Simulation summary

Compound & Symmetry & System & Method & Remark & Volume per atom [Å3/atom] & experiment \\
\hline
titanium orthosilicate & No. 5 & +0.5% biaxial strain in the (100) plane & rigid-ion Morse (force field) & - & 18.4 & - \\
VPtIn & Amm2 & - & GGA-PBE & - & 17.1 & - \\
intermetallic AgCuCoSn & No. 216 & - & MACE-MPA-0 (machine-learned potential) & - & 15.4 & - \\
CuIn4 & I4/mmm & - & PET-OMAD-S (machine-learned potential) & - & 22.0 & - \\
ordered Hf$_{0.75}$Ti$_{0.25}$N & No. 12 & - & GGA-PBE & - & 11.3 & - \\
ordered GaP$_{0.6}$As$_{0.4}$ & No. 160 & -0.75% biaxial strain in the (0001) plane & vdW-DF2 & - & 23.8 & - \\
Mo2RuCo & P3m1 & - & r2SCAN meta-GGA & - & 14.1 & - \\
NbS$_3$SeW & No. 156 & - & PBE+D3(BJ) & - & 18.6 & - \\
alpha-quartz SiO2 & P3221 & -3% biaxial strain in the (0001) plane & PET-MAD-S 1.6 (machine-learned potential) & - & 12.0 & unstrained SiO2 (P3221): volume 12.54 Å³/atom (diffraction) \\
intermetallic TiVMn & No. 74 & - & MACE-MPA-0 (machine-learned potential) & - & 13.9 & - \\
Bi2TiAlO6 & P4/mmm & - & PET-OMat-S (machine-learned potential) & - & 11.8 & - \\
indium gallium aluminum arsenide (InGaAlAs$_3$) & No. 156 & - & GGA-PBE & - & 25.5 & - \\
dihafnium sulfide & No. 194 & +1% biaxial strain in the (11-20) plane & GGA-PBE & - & 19.8 & - \\
GeO$_3$Zr & No. 221 & - & LAK & - & 14.3 & - \\
iron & No. 225 & - & revPBE & doubtful & 10.3 & volume 11.58 Å³/atom (diffraction) \\
LiBiO3 & R-3 & - & PBE+D3 & - & 12.8 & - \\
strontium yttrium iridium carbide (SrYIr$_4$C$_4$) & No. 22 & at 6 GPa & GGA-PBEsol & - & 13.7 & - \\
C$_3$Cr$_4$N & No. 221 & - & PET-OMat-S (machine-learned potential) & not the ground state & 8.5 & - \\
zinc indium aluminum oxide (Zn$_2$InAlO$_5$) & No. 194 & +2% biaxial strain in the (0001) plane & GGA-PBEsol & - & 11.6 & - \\
Pb2ScBiO6 & P4/mmm & at 1.5 GPa & GGA-PBE & - & 14.6 & - \\
ScIn2GaN4 & P3m1 & - & GGA-PBE & - & 14.6 & - \\
ordered Sn$_{0.25}$Ge$_{0.75}$ & No. 115 & -1% uniaxial strain along [110] & DFT-LDA & - & 24.9 & - \\
1T-tantalum diselenide & - & - & optB88-vdW & - & 22.5 & TaSe2 (P63/mmc): volume 21.58 Å³/atom (diffraction) \\
ordered Si$_{0.5}$Ge$_{0.5}$ & No. 8 & +1.5% uniaxial strain along [100] & PET-OMat-S (machine-learned potential) & - & 22.1 & - \\
S$_2$Se$_2$TaW & No. 156 & - & PBE+D3(BJ) & - & 19.3 & - \\
defect chalcopyrite mercury gallium selenide & No. 82 & - & GGA-PBEsol & - & 25.2 & - \\
C$_3$Ge$_2$NbSi$_4$ & No. 156 & at 6 GPa & GGA-PBEsol & - & 13.1 & - \\
manganese platinum silver germanide (MnPtAgGe) & No. 216 & - & MACE-MPA-0 (machine-learned potential) & - & 16.1 & - \\
yttrium cobalt boride (YCo$_4$B) & No. 191 & no spin & GGA-PBEsol & - & 11.6 & YCo4B (P6/mmm): volume 12.54 Å³/atom (diffraction) \\
ordered Ga$_{0.25}$Al$_{0.75}$As & No. 38 & +2.4% biaxial strain in the (100) plane & PET-MAD-S 1.6 (machine-learned potential) & - & 23.7 & - \\
CoNiAl2 & P4/mmm & at 3 GPa & EAM (force field) & - & 11.4 & - \\
K2Au3 & Immm & +2.4% biaxial strain in the (001) plane & GGA-PBEsol & - & 27.1 & unstrained K2Au3 (Immm): volume 27.04 Å³/atom (diffraction) \\